DFT results

crystal, space group, system, experiment, functional, remark, result
UNiSn2, P4/nmm, -, -, HSE06, not the ground state, density of states N(E) averaged over approximately EF ± 0.2 eV 0.513 states/eV per atom; spin polarization near EF 17.20 %; maximum spin magnetic moment on a single atom 1.975 μB
Al3Co2Ti3, #189, -, -, LDA, -, density of states N(E) averaged over approximately EF ± 0.2 eV 0.531 states/eV per atom
BiPtMgLi, #216, keeping the LiMgPtSb lattice, -, LAK, -, density of states N(E) averaged over approximately EF ± 0.2 eV 0.136 states/eV per atom
InLa3O, #221, keeping the Gd3InO lattice, -, BEEF-vdW, -, density of states N(E) averaged over approximately EF ± 0.2 eV 0.636 states/eV per atom
Ni5CrC2N2, #8, -, -, MS-B86bl, -, density of states N(E) averaged over approximately EF ± 0.2 eV 0.539 states/eV per atom
In2AuIrMg4, #187, -, -, vdW-DF3-opt1, -, density of states N(E) averaged over approximately EF ± 0.2 eV 0.368 states/eV per atom
HfBaAs2, #194, -, -, SCAN, -, density of states N(E) averaged over approximately EF ± 0.2 eV 0.150 states/eV per atom
RhIrGe4, #123, keeping the IrRhSn4 lattice, -, rMGGAC, -, density of states N(E) averaged over approximately EF ± 0.2 eV 0.454 states/eV per atom
NbTi2Sb, #40, -1.5% biaxial strain parallel to (001), -, PBEsol, -, density of states N(E) averaged over approximately EF ± 0.2 eV 1.283 states/eV per atom; ΔE vs. the undeformed cell 4.246 meV/atom; average of the two in-plane principal stresses (tension taken as positive) -2.784 GPa
MoV2C, Cmcm, -, -, r2SCAN, -, density of states N(E) averaged over approximately EF ± 0.2 eV 0.454 states/eV per atom
Nb5Sb, #65, -, -, BEEF-vdW, -, density of states N(E) averaged over approximately EF ± 0.2 eV 0.860 states/eV per atom
IrTiGe, #187, -, -, LAK, -, density of states N(E) averaged over approximately EF ± 0.2 eV 0.656 states/eV per atom; mean Fermi speed 4.261 10⁵ m/s
RuTa7, #139, -, -, vdW-DF2, -, density of states N(E) averaged over approximately EF ± 0.2 eV 0.956 states/eV per atom
ZnSr4, #139, -, -, PBEsol, -, density of states N(E) averaged over approximately EF ± 0.2 eV 0.954 states/eV per atom; arithmetic mean of the Voigt and Reuss shear moduli 11.29 GPa; Young's modulus (Voigt–Reuss–Hill average) 27.64 GPa; elastic stiffness constant C11 38.32 GPa; elastic stiffness constant C12 1.53 GPa; elastic stiffness constant C13 10.71 GPa
Ni2ZrSi2, #139, -, -, mBEEF, -, density of states N(E) averaged over approximately EF ± 0.2 eV 0.535 states/eV per atom
indium monobismuthide, #129, -1% strain applied along the [110] axis, -, PBEsol, doubtful: it relaxed to a cell whose proportions differ from the given one's by over 8%, density of states N(E) averaged over approximately EF ± 0.2 eV 0.266 states/eV per atom; mean Fermi speed 6.663 10⁵ m/s; ΔE vs. the undeformed cell 0.631 meV/atom; uniaxial tensile stress (negative in compression) -0.584 GPa
Mg2Y3In, P-3m1, -, -, r2SCAN, -, density of states N(E) averaged over approximately EF ± 0.2 eV 0.792 states/eV per atom; arithmetic mean of the Voigt and Reuss shear moduli 32.27 GPa; Young's modulus (Voigt–Reuss–Hill average) 80.07 GPa; elastic stiffness constant C11 111.3 GPa; elastic stiffness constant C12 29.32 GPa; elastic stiffness constant C13 15.25 GPa
Al4AgMgBa2, #12, "uniaxial ε_[010] = +1.6%, ε⊥ = 0", -, HSE06, -, density of states N(E) averaged over approximately EF ± 0.2 eV 0.493 states/eV per atom; ΔE vs. the undeformed cell 1.822 meV/atom; uniaxial tensile stress (negative in compression) 1.257 GPa
GaAlHf6, #187, -, -, BEEF-vdW, -, density of states N(E) averaged over approximately EF ± 0.2 eV 0.778 states/eV per atom
Y2ZrN3, P-3m1, -, -, r2SCAN, -, density of states N(E) averaged over approximately EF ± 0.2 eV 0.182 states/eV per atom
SnGeSe3, #162, -, -, LDA, -, density of states N(E) averaged over approximately EF ± 0.2 eV 0.372 states/eV per atom
V4Mo3Ir, P4/mmm, -, -, LAK, -, density of states N(E) averaged over approximately EF ± 0.2 eV 0.789 states/eV per atom
Ti2WS2Te4, #156, -, -, vdW-DF-cx, -, density of states N(E) averaged over approximately EF ± 0.2 eV 0.560 states/eV per atom
NbMo2S3Se3, P3m1, +1% uniaxial strain along [1-100], -, rev-vdW-DF2, -, density of states N(E) averaged over approximately EF ± 0.2 eV 0.317 states/eV per atom; ΔE vs. the undeformed cell 0.940 meV/atom; uniaxial tensile stress (negative in compression) 1.630 GPa
Sc3NiGa2Al3, P-62m, -, -, vdW-DF-cx, -, density of states N(E) averaged over approximately EF ± 0.2 eV 0.303 states/eV per atom
AlFe2B2 MAB phase, -, +1.6% biaxial strain parallel to (001), "unstrained AlFe2B2 (Cmmm): ordered moment 1.3 μB (for Fe, 8 K, neutron powder diffraction)", PBEsol, -, density of states N(E) averaged over approximately EF ± 0.2 eV 0.560 states/eV per atom; spin polarization near EF -11.03 %; maximum spin magnetic moment on a single atom 1.141 μB; ΔE vs. the undeformed cell 6.498 meV/atom; average of the two in-plane principal stresses (tension taken as positive) 7.038 GPa
Mn2NbZrGe2, #99, -, -, r2SCAN, -, density of states N(E) averaged over approximately EF ± 0.2 eV 0.528 states/eV per atom; spin polarization near EF -36.68 %; maximum spin magnetic moment on a single atom 2.667 μB
UAsS, P4/nmm, -, "ordered moment 1.14 μB (for U, neutron diffraction)", r2SCAN, -, density of states N(E) averaged over approximately EF ± 0.2 eV 0.621 states/eV per atom; spin polarization near EF 73.16 %; maximum spin magnetic moment on a single atom 2.392 μB
Cd2SeTe, #129, -1.5% strain applied along the [100] axis, -, TM, -, density of states N(E) averaged over approximately EF ± 0.2 eV 0.237 states/eV per atom
InBAs2, #156, -, -, r2SCAN, -, density of states N(E) averaged over approximately EF ± 0.2 eV 0.118 states/eV per atom
ZrTi2N3, I4/mmm, "-2.25% uniaxial strain along [110], other dimensions held", -, HSE06, -, density of states N(E) averaged over approximately EF ± 0.2 eV 0.281 states/eV per atom
Au2CuAg2, #107, -, -, r2SCAN, doubtful, density of states N(E) averaged over approximately EF ± 0.2 eV 0.247 states/eV per atom